Calculated properties

We ran GGA-PBE on ZnGePAs (I212121) (uniaxial [010] strain of -1%) and found that its volume is 22 Å³/atom.
We ran GGA-PBEsol on Pb2SbNbO6 (Amm2) and found that its mean electron mass is 0.62 m_e.
When the tin silicide Sn5Si6 (C2/c) (under an applied pressure of 8 GPa) is calculated with GGA-PBEsol, the density of states within about 0.4 eV of the Fermi level is 0.437 states/eV per atom.
We ran LDA on CdGeAs2 (P3m1) (under an applied pressure of 2 GPa) and found that its density of states within about 0.2 eV of the Fermi level is 0.379 states/eV per atom and its mean Fermi velocity is 4.076 10⁵ m/s.
We ran r²SCAN on VWN2Se2 (P4/mmm) and found that its net moment is 0.3 μB/atom.
When the iron selenide Fe3Se4 (C2/m) (FM spin arrangement) is calculated with r2SCAN+rVV10, the density of states within about 0.4 eV of the Fermi level is 0.576 states/eV per atom, the spin polarisation near the Fermi level is -17.63 % and the largest spin moment on one atom is 1.679 μB. Measurements on Fe3Se4 (monoclinic Cr3S4 type, C2/m) find an ordered moment of 2.89 μB (powder, for Fe, 4.2 K, neutron diffraction).
We ran GGA-PBE on the hafnium nitride HfN (P63/mmc) (uniaxial [0001] strain of +1.6%) and found that its lattice constant a is 3.141 Å, its lattice constant c is 5.526 Å, its density is 13.54 g/cm³, its mean distance to the nearest neighbour is 2.280 Å, its shortest distance from Hf to its first shell of neighbours is 2.280 Å and its longest distance from Hf to its first shell of neighbours is 2.280 Å. In experiments on unstrained HfN (Fm-3m), the density is 14 g/cm³ (theoretical density).
When the ruthenium cobalt titanium silicide RuCoTiSi6 (Imm2) is calculated with GGA-PBE (remark: doubtful), the volume is 15 Å³/atom.
We ran r²SCAN on W2Mo5 intermetallic (C2/m) (under an applied pressure of 2.5 GPa) and found that its longest distance from W to its first shell of neighbours is 2.736 Å and its change in volume is -0.858 %.
When Au3CuSn4 intermetallic (P2/m) (-2.4% biaxial strain parallel to (010)) is calculated with PW91, the density of states within about 0.2 eV of the Fermi level is 0.326 states/eV per atom.
We ran GGA-PBEsol on AgCu5Sn2 intermetallic (Pm) (-1% biaxial strain parallel to (010)) (remark: doubtful) and found that its density of states within about 0.2 eV of the Fermi level is 0.272 states/eV per atom.
When Mg2LaNi9 (R-3m) (+0.5% biaxial strain in the (0001) plane) is calculated with GGA-PBEsol, the theoretical band gap is 0.0 eV.
We ran r2SCAN+rVV10 on MoPtSe4 (Cmmm) and found that its net moment is 0.2 μB/atom.
When GaAl2P3 (Cmc21) (Cmc21 order with 44% unlike pairs) is calculated with GGA-PBE, the volume is 21 Å³/atom.
We ran PBE+D3(BJ) on the cadmium zinc selenide Cd3ZnSe4 (P3m1) (-2.25% biaxial strain parallel to (0001)) and found that its hole mass (harmonic mean over directions) is 0.199 m_e.
When the indium gallium nitride In3GaN4 (Pm-3m) is calculated with r²SCAN (remark: doubtful), the density of states within about 0.2 eV of the Fermi level is 0.063 states/eV per atom.